Simulation summary

Task: estimate the DFT (PBEsol) result for Ru5V4Sc in #123.
Answer: mean atomic volume 13.7 Å³/atom

Task: estimate the HSE06 hybrid DFT result for Ag2CdSiS4 in Pmn21.
Answer: calculated largest eigenvalue gap in the neighborhood of the Fermi level 2.238 eV and calculated occupied-unoccupied gap 2.238 eV
Experimentally, it has a band gap of 2.56 eV (powder, diffuse reflectance).

Q: What does r2SCAN meta-GGA give for Al4NiCu3Rh4 in #38?
A: The volumetric mass density is 6.851 g/cm3, the average nearest-neighbor distance ⟨dNN⟩ is 2.469 angstrom, the unit cell dimension a is 5.568 angstrom, the unit cell dimension b is 8.521 angstrom, the c is 7.855 angstrom and the Cu–neighbour distance averaged over the 10 closest atoms is 2.747 angstrom.

Q: What does MGGAC give for a neutral Zn-on-Pt antisite in PtZn3 in Pm-3m (32-atom cell)?
A: The DOS within ~0.4 eV of EF is 0.277 states/eV per atom.